First-principles data

Compound; Space group; Case; Functional; Remark; Result; lab value
SnBe2GeP4; I-4; -; a search for surface states (r2SCAN); may differ on a face or cut of like energy; "theoretical band gap narrowing due to unoccupied surface states 0.57 eV; theoretical extent of occupied surface states into the band gap 0.00 eV; theoretical total in-gap energy width of surface states 0.57 eV"; -
LaSeS; P2_1/c; -; r2SCAN+rVV10; -; bulk modulus B 73 GPa; -
ZnCd4S5; Cmc2_1; carriers: holes; HSE06; -; "HSE06 hole effective mass along the lightest direction 1.09 m_e; m_h* in the heaviest direction (HSE06) 1.48 m_e; assured hole DOS mass m_dh calculated with the HSE06 hybrid functional 1.33 m_e; hole Fermi surface complexity factor (HSE06) 1.1; assured p-type complexity factor at the HSE06 level 1.1; smallest HSE06-calculated vertical energy distance from the hole band to the next band near the VB edge 0.02 eV"; -
Cu4NdSi2; Cmmm; -; r2SCAN; -; ΔH_f -0.4 eV/atom; -
Hg2SiO4; Pnma; -; HSE06 with spin-orbit coupling where it matters, over all directions; -; electron band mass 0.31 m_e; -
NiCoU(011) slab; Imma; -; r2SCAN; -; surface energy γ 2.0 J/m²; -
Mg3TeO6; R-3; -; r2SCAN; -; r2SCAN-calculated ε_inf 3.12; -
Sr4Pd5Zn3; P-6m2; compare: mixture; LDA; -; "volume V calculated within the local density approximation (LDA) 22.12 A^3/atom; LDA formation energy -0.518 eV/atom"; -
BiRbO3(0001) slab; R-3; -; r2SCAN; -; surface energy γ 0.2 J/m²; -
Sn3HgSbP; Imm2; -; r2SCAN+rVV10; -; bulk modulus B 50 GPa; -
CaBPO5; P3121; -; r2SCAN; -; atomic volume 11 A^3/atom; volume 10.65 Å³/atom (diffraction)
Al15BiAg16Se8S24; P1; -; r2SCANh; -; "theoretical band-gap energy (incl. SOC) 2.27 eV; volumetric mass density 4.34 g cm⁻³; E_compound − E_competing phases 25 meV per atom"; -
AlFeMn; P4/nmm; -; r2SCAN; -; magnetic moment per atom 0.0 Bohr magnetons per atom; -
Pb2Se5; P1; neutral Pb vacancy; r2SCAN+rVV10; -; net magnetic moment of the vacancy supercell relative to the pristine supercell 0.00 μ_B; -
Mo3Ta2(110) slab; I4/mmm; -; r2SCAN; on (110), with the saddle 0.55 eV below the gas; dissociative adsorption barrier of gas-phase H2O (r2SCAN) 0.00 eV; -
Bi2AgHo; P4/nmm; -; r2SCAN+rVV10; -; bulk modulus B 69 GPa; -
Mg2TeS; I-42d; -; r2SCAN+rVV10; -; ΔH_f -1.3 eV/atom; -
Al2Ca2O5(010) slab; Ima2; -; r2SCAN; -; ΔE_ads(NH3) with the XC functional of this run -1.79 eV; -
FeCu8Sr7O16; Fmm2; -; r2SCAN+U; the magnetic order is undecided; magnetic moment per atom 0.1 Bohr magnetons per atom; -
NiYSi2(131) slab; Cmcm; -; RPBE; -; RPBE adsorption energy of H -0.14 eV; -
V2CuTe4; C2/m; -; r2SCAN+rVV10; -; ΔH_f -0.4 eV/atom; -
GaZn2AgO4(112) slab; I-42m; -; r2SCAN; -; surface energy γ 1.1 J/m²; -
Ag4In3AlSe8O32; C2/m; -; r2SCANh; -; magnetic moment per atom 0.0 Bohr magnetons per atom; -
Ti3SbN; Pm-3m; -; r2SCAN; -; ΔH_f -1.0 eV/atom; -